Calculated properties

Calculations on PbSSeSn in R3m (+1.6% biaxial strain parallel to (0001)) with LAK (remark: doubtful: it relaxed to a cell whose proportions differ from the given one's by over 8%) yield a mean atomic volume of 30.8 Å3/atom.
With r2SCAN, we obtain for GeO4Sn in P2_1/c a mean atomic volume of 10.6 Å3/atom.
Calculations on SiSn3 in R3m with PBE yield a mean atomic volume of 32.2 Å3/atom.
Experiment gives HfO2 (P21/c) a volume of 11.53 Å³/atom (diffraction). With LDA, we obtain for rutile HfO2 in P42/mnm a mean atomic volume of 12.2 Å3/atom.
Calculations on PdSi2Ti in Pmc2_1 (+0.5% biaxial strain parallel to (100)) with PET-OMat-S (machine-learned potential) yield a mean atomic volume of 15.0 Å3/atom.
Calculations on SnGeSi2O8 in Imm2 (+1% biaxial strain in the (001) plane) with PBEsol yield a mean atomic volume of 9.5 Å3/atom.
When Ta2O5 (Pmmm) at ambient pressure is measured, the volume is 12.73 Å³/atom (diffraction). Calculations on ditantalum pentoxide in I4/mmm (at a pressure of 10 GPa) with MACE-MPA-0 (machine-learned potential) yield a mean atomic volume of 17.7 Å3/atom.
Experimentally, unstrained AlNbRu2 (Fm-3m) has a volume of 14.43 Å³/atom (diffraction). With PBE, we obtain for AlNbRu2 in P4/mmm (+1.2% uniaxial deformation along [100]) a mean atomic volume of 14.9 Å3/atom.
Experiment gives IrSn4 (I41/acd) a volume of 22.66 Å³/atom (diffraction). Calculations on PtSn4-type IrSn4 with PBEsol yield a mean atomic volume of 22.7 Å3/atom.
In the lab, TaN (P63/mmc) shows a volume of 9.89 Å³/atom (diffraction). Calculations on tantalum(III) nitride in P6_3/mmc with PET-MAD-S 1.6 (machine-learned potential) yield a mean atomic volume of 10.6 Å3/atom.
In experiments on MgCO3 (R-3c), the volume is 9.29 Å³/atom (diffraction). Calculations on magnesite (magnesium carbonate) with PBEsol yield a mean atomic volume of 9.3 Å3/atom.
Experimentally, Pd (Fm-3m) has a volume of 14.71 Å³/atom (diffraction). Calculations on Pd in Fm-3m with SevenNet-l3i5 (machine-learned potential) yield a mean atomic volume of 15.5 Å3/atom.